Formula, Symmetry, System, Method, Remark, Result, measured
Sn3S5Se, P3m1, -, PET-OMAD-S+D3(BJ) (machine-learned potential), -, shear modulus (Hill average) 25.18 GPa; Young's modulus (Hill average) 63.47 GPa; elastic constant C11 126.2 GPa; elastic constant C12 39.72 GPa; elastic constant C13 24.06 GPa; elastic constant C33 39.50 GPa, -
fluorite IrO2, -, -, SevenNet-0 (machine-learned potential), doubtful: the cell is unstable against strain in DFT, shear modulus (Hill average) 78.01 GPa; Young's modulus (Hill average) 215.8 GPa; elastic constant C11 462.6 GPa; elastic constant C12 230.8 GPa; elastic constant C44 59.55 GPa; Poisson's ratio (Hill average) 0.383, -
TiSiC2, P3m1, -, PET-MAD-S 1.6 (machine-learned potential), -, shear modulus (Hill average) 105.6 GPa; Young's modulus (Hill average) 265.7 GPa; elastic constant C11 356.1 GPa; elastic constant C12 103.9 GPa; elastic constant C13 86.32 GPa; elastic constant C33 380.0 GPa, -
LuScO3, R3m, -, GGA-PBEsol, -, shear modulus (Hill average) 63.67 GPa; Young's modulus (Hill average) 169.9 GPa; elastic constant C11 272.5 GPa; elastic constant C12 155.3 GPa; elastic constant C13 116.5 GPa; elastic constant C33 229.1 GPa, -
Pt3Ni3Ge2Si, Pm, -, PET-OMat-S (machine-learned potential), -, shear modulus (Hill average) 40.44 GPa; Young's modulus (Hill average) 112.6 GPa; Poisson's ratio (Hill average) 0.392; longitudinal speed of sound in a polycrystal 4.269 km/s; transverse speed of sound in a polycrystal 1.799 km/s; elastic Debye temperature 252.5 K, -
α-MgCl2, R-3m, -, revPBE+D3, -, shear modulus (Hill average) 15.45 GPa; Young's modulus (Hill average) 38.31 GPa; elastic constant C11 71.79 GPa; elastic constant C12 17.73 GPa; elastic constant C13 9.42 GPa, -
wurtzite InAs, P63mc, -, GGA-PBE, doubtful, shear modulus (Hill average) 23.48 GPa; Young's modulus (Hill average) 60.62 GPa; elastic constant C11 81.49 GPa; elastic constant C12 37.33 GPa; elastic constant C13 24.86 GPa; elastic constant C33 97.59 GPa, "InAs (F-43m): Young's modulus = 76 GPa (polycrystal); InAs (zincblende, F-43m): shear modulus = 31.4 GPa (isotropic polycrystal average)"
RbAlO2, Fd-3m, using the CsAlO2 cell parameters, PET-OMat-S (machine-learned potential), -, shear modulus (Hill average) 40.80 GPa; Young's modulus (Hill average) 104.2 GPa; elastic constant C11 102.6 GPa; elastic constant C12 65.16 GPa; elastic constant C44 68.21 GPa; Poisson's ratio (Hill average) 0.276, -
wurtzite BP, P63mc, -, DFT-LDA, -, shear modulus (Hill average) 171.9 GPa; Young's modulus (Hill average) 387.5 GPa; elastic constant C11 428.1 GPa; elastic constant C12 61.39 GPa; elastic constant C13 24.92 GPa, "BP (F-43m): shear modulus = 136 GPa, Young's modulus = 362 GPa (polycrystal, nanoindentation)"
BN, P-6m2, -, rev-vdW-DF2, -, shear modulus (Hill average) 96.27 GPa; Young's modulus (Hill average) 234.9 GPa; elastic constant C11 889.2 GPa; elastic constant C12 201.3 GPa; elastic constant C13 -0.52 GPa, "BN (zincblende, F-43m): shear modulus = 399 GPa (single crystal, Brillouin scattering); BN (α, P63/mmc): Young's modulus = 84.83 GPa (ceramic, 298 K, hot-pressed, parallel to pressing direction)"
YHfCo11, Imm2, -, PET-OMat-S (machine-learned potential), -, shear modulus (Hill average) 63.14 GPa; Young's modulus (Hill average) 166.3 GPa, -
HfAs, Fm-3m, -, PET-OMAD-S (machine-learned potential), -, shear modulus (Hill average) 53.92 GPa; Young's modulus (Hill average) 142.6 GPa; elastic constant C11 319.5 GPa; elastic constant C12 40.45 GPa; elastic constant C44 24.91 GPa; Poisson's ratio (Hill average) 0.322, -
AuCu3-type LaPb3, -, -, PET-OMat-S (machine-learned potential), -, shear modulus (Hill average) 17.78 GPa; Young's modulus (Hill average) 47.05 GPa; elastic constant C11 64.54 GPa; elastic constant C12 34.15 GPa; elastic constant C44 19.76 GPa; Poisson's ratio (Hill average) 0.323, -
W3Al, Pm-3n, -, PET-OMAD-S (machine-learned potential), -, shear modulus (Hill average) 128.9 GPa; Young's modulus (Hill average) 329.4 GPa; elastic constant C11 483.0 GPa; elastic constant C12 129.4 GPa; elastic constant C44 104.1 GPa; Poisson's ratio (Hill average) 0.278, -
LiBiZr2O6, R3, -, MACE-MPA-0 (machine-learned potential), -, shear modulus (Hill average) 34.42 GPa; Young's modulus (Hill average) 90.59 GPa; elastic constant C11 149.4 GPa; elastic constant C12 59.37 GPa; elastic constant C13 40.61 GPa; elastic constant C33 157.9 GPa, -
Zn3SeTe2, Imm2, -, PET-MAD-S 1.6 (machine-learned potential), -, shear modulus (Hill average) 25.73 GPa; Young's modulus (Hill average) 65.96 GPa; Poisson's ratio (Hill average) 0.281; longitudinal speed of sound in a polycrystal 3.907 km/s; transverse speed of sound in a polycrystal 2.155 km/s; elastic Debye temperature 239.8 K, -
Sr2NbZrO6, P4/mmm, -, MACE-MPA-0 (machine-learned potential), -, shear modulus (Hill average) 77.58 GPa; Young's modulus (Hill average) 200.1 GPa; Poisson's ratio (Hill average) 0.290; longitudinal speed of sound in a polycrystal 7.015 km/s; transverse speed of sound in a polycrystal 3.816 km/s; elastic Debye temperature 523.5 K, -
Ba2ZrSnO6, P4/mmm, using the Pb2ZrSnO6 cell parameters, SevenNet-l3i5 (machine-learned potential), -, shear modulus (Hill average) 97.74 GPa; Young's modulus (Hill average) 246.7 GPa; elastic constant C11 304.0 GPa; elastic constant C12 126.6 GPa; elastic constant C13 94.99 GPa; elastic constant C33 314.6 GPa, -
Fe2Co4PbSi, R-3m, -, MACE-MPA-0 (machine-learned potential), -, shear modulus (Hill average) 64.36 GPa; Young's modulus (Hill average) 171.8 GPa; elastic constant C11 318.4 GPa; elastic constant C12 130.7 GPa; elastic constant C13 121.4 GPa; elastic constant C33 209.0 GPa, -
trigonal Te, -, -, LAK, doubtful: it relaxed to a cell whose proportions differ from the given one's by over 8%, shear modulus (Hill average) 6.90 GPa; Young's modulus (Hill average) 17.75 GPa; elastic constant C11 16.03 GPa; elastic constant C12 7.13 GPa; elastic constant C13 12.83 GPa, "shear modulus = 15.7 GPa (291 K), Young's modulus = 41 GPa, C11 = 32.57 GPa (single crystal), C12 = 9 GPa (single crystal, 293 K, ultrasonic), C13 = 25 GPa (trigonal, single crystal)"
Lu6ZnGeC2, P4/mmm, -, PET-MAD-S 1.6 (machine-learned potential), -, shear modulus (Hill average) 70.44 GPa; Young's modulus (Hill average) 172.3 GPa; elastic constant C11 214.1 GPa; elastic constant C12 49.29 GPa; elastic constant C13 47.64 GPa; elastic constant C33 216.8 GPa, -
Al2PAs, R3m, using the Ga2PAs cell parameters, GFN1-xTB (tight binding), -, shear modulus (Hill average) 30.41 GPa; Young's modulus (Hill average) 74.71 GPa; elastic constant C11 92.62 GPa; elastic constant C12 27.19 GPa; elastic constant C13 19.03 GPa; elastic constant C33 96.93 GPa, -
ZnGeCS, Pmm2, -, PET-MAD-S 1.6 (machine-learned potential), -, shear modulus (Hill average) 62.00 GPa; Young's modulus (Hill average) 155.8 GPa; Poisson's ratio (Hill average) 0.256; longitudinal speed of sound in a polycrystal 6.236 km/s; transverse speed of sound in a polycrystal 3.571 km/s; elastic Debye temperature 473.3 K, -
IrWO5, Amm2, -, SevenNet-l3i5 (machine-learned potential), -, shear modulus (Hill average) 64.43 GPa; Young's modulus (Hill average) 173.8 GPa; Poisson's ratio (Hill average) 0.349; longitudinal speed of sound in a polycrystal 5.882 km/s; transverse speed of sound in a polycrystal 2.833 km/s; elastic Debye temperature 398.5 K, -
Co5AgCu2, Pm, -, EAM (force field), -, shear modulus (Hill average) 47.59 GPa; Young's modulus (Hill average) 128.4 GPa, -
Sn2Si5, R3m, -, PET-OMAD-S (machine-learned potential), -, shear modulus (Hill average) 31.74 GPa; Young's modulus (Hill average) 82.36 GPa; elastic constant C11 110.3 GPa; elastic constant C12 45.54 GPa; elastic constant C13 42.54 GPa; elastic constant C33 129.4 GPa, -
TiNb3Cu6Al2, P-3m1, -, PET-OMat-S (machine-learned potential), -, shear modulus (Hill average) 32.45 GPa; Young's modulus (Hill average) 90.74 GPa; elastic constant C11 222.6 GPa; elastic constant C12 123.6 GPa; elastic constant C13 98.72 GPa; elastic constant C33 246.7 GPa, -
rhombohedral perovskite KNbO3, -, -, vdW-DF, -, shear modulus (Hill average) 55.63 GPa; Young's modulus (Hill average) 140.8 GPa; Poisson's ratio (Hill average) 0.266; longitudinal speed of sound in a polycrystal 6.346 km/s; transverse speed of sound in a polycrystal 3.586 km/s; elastic Debye temperature 494.8 K, -
cubic perovskite PbHfO3, -, -, optB88-vdW, -, shear modulus (Hill average) 91.67 GPa; Young's modulus (Hill average) 233.9 GPa; elastic constant C11 341.9 GPa; elastic constant C12 90.19 GPa; elastic constant C44 73.98 GPa, -
ZrAg, P4/mmm, -, PET-MAD-S 1.6 (machine-learned potential), -, shear modulus (Hill average) 24.75 GPa; Young's modulus (Hill average) 68.83 GPa; energy relative to the P4/nmm structure 120.6 meV/atom; Poisson's ratio (Hill average) 0.391; longitudinal speed of sound in a polycrystal 4.066 km/s; transverse speed of sound in a polycrystal 1.723 km/s, -
Li8GeO6, P6_3cm, -, DFT-LDA, -, shear modulus (Hill average) 57.87 GPa; Young's modulus (Hill average) 142.3 GPa; elastic constant C11 160.3 GPa; elastic constant C12 53.13 GPa; elastic constant C13 50.81 GPa, -
IrS2, Pnma, -, PBE+D3(BJ), -, shear modulus (Hill average) 76.84 GPa; Young's modulus (Hill average) 194.6 GPa, -